Computed values

1. BaSi2 (barium silicide) [P6/mmm]: PET-OMat-S (machine-learned potential) formation energy -0.33 eV per atom; vs experimental value: BaSi2 (Pnma): formation enthalpy -36.6 kcal/mol (298 K)
2. BaO2TeTi [I4mm]: GGA-PBEsol density of states within about 0.2 eV of the Fermi level 0.302 states/eV per atom
3. AlMn8Nb3 [P3m1], (0001) plane strained biaxially by -2%: GGA-PBE lattice constant a 4.669 Å, lattice constant c 8.015 Å, density 8.177 g/cm³, mean distance to the nearest neighbour 2.444 Å, shortest distance from Al to its first shell of neighbours 2.740 Å, longest distance from Al to its first shell of neighbours 2.878 Å
4. hcp elemental manganese: r²SCAN volume 10.4 Å³ per atom; vs experimental value: Mn (I-43m): volume 12.21 Å³/atom (298 K, diffraction)
5. C5Pb9Si2 [Pm]: GGA-PBEsol mean distance from the Pb site to its first shell of neighbours 2.942 Å
6. β-trisilicon tetranitride [P63/m], +1% uniaxial deformation along [0001]: SevenNet-0 (machine-learned potential) energy relative to the unstrained cell 1.378 meV/atom, uniaxial stress, positive in tension 4.154 GPa
7. antifluorite Rb2S [Fm-3m], at 1 GPa: GGA-PBEsol (remark: without LO-TO splitting) highest zone-center phonon 161 cm⁻¹
8. LaO6TaTi [P312]: r²SCAN (remark: doubtful: it includes the strain energy of another functional's geometry) formation energy -3.50 eV per atom
9. MgCdZn2S4 [P3m1], +1.5% biaxial strain in the (0001) plane, other dimensions held: HSE06+D3(BJ) calculated band gap 2.74 eV
10. Ge2PbSi [P-4m2], keeping the SnSiGe2 lattice: DFT-LDA density of states within about 0.2 eV of the Fermi level 0.070 states/eV per atom
11. ordered Ta0.625Nb0.375C [R-3m]: r²SCAN density of states within about 0.4 eV of the Fermi level 0.323 states/eV per atom
12. C2Na2Pt [P-3m1]: GGA-PBE elastic constant C33 440.2 GPa, elastic constant C44 8.18 GPa, Poisson's ratio (Hill average) 0.296
13. epsilon-Ag3Sn [Pmmn]: GGA-PBEsol density of states within about 0.2 eV of the Fermi level 0.262 states/eV per atom
14. HfSiO4 (hafnium(IV) silicate) [Cmmm]: WC calculated smallest direct gap 1.844 eV
15. CoFe [P-6m2]: DFT-LDA elastic Debye temperature 640.3 K
16. Ge2Sc2Te5 [P-3m1], +3% [1-100] uniaxial strain, lateral dimensions fixed: optB86b-vdW hole mass (harmonic mean over directions) 0.749 m_e
17. AlBN2 [P-4m2], under biaxial strain of -3.6% in the (001) plane, other dimensions fixed: DFT-LDA (remark: doubtful) hole mass (harmonic mean over directions) 0.846 m_e
18. ordered W0.5Mo0.5S0.5Te1.5 [Imm2]: r²SCAN (remark: doubtful: it includes the strain energy of another functional's geometry) formation energy -0.32 eV per atom
19. AgF6Si [P-1]: PBE+D3(BJ) (remark: doubtful: it includes the strain energy of another functional's geometry) formation energy -2.32 eV per atom
20. ClIn3O4 [P4/mmm]: MACE-MPA-0 (machine-learned potential) volume 15.5 Å³ per atom
21. HgMgTe3Zn [P3m1], (0001) plane strained biaxially by -4.5%: PBE+D3 (remark: without LO-TO splitting) highest zone-center phonon 289 cm⁻¹
22. ordered W0.25Mo0.75N [P-3m1]: GGA-PBE density of states within about 0.2 eV of the Fermi level 0.352 states/eV per atom
23. LaNdH6 [R-3m]: PET-OMat-S (machine-learned potential) (remark: without LO-TO splitting) highest zone-center phonon 1107 cm⁻¹
24. LiMg2Pt [Fm-3m], (001) plane strained biaxially by -1%: GGA-PBE lowest optical phonon at the zone centre (negative if imaginary) 160.6 cm⁻¹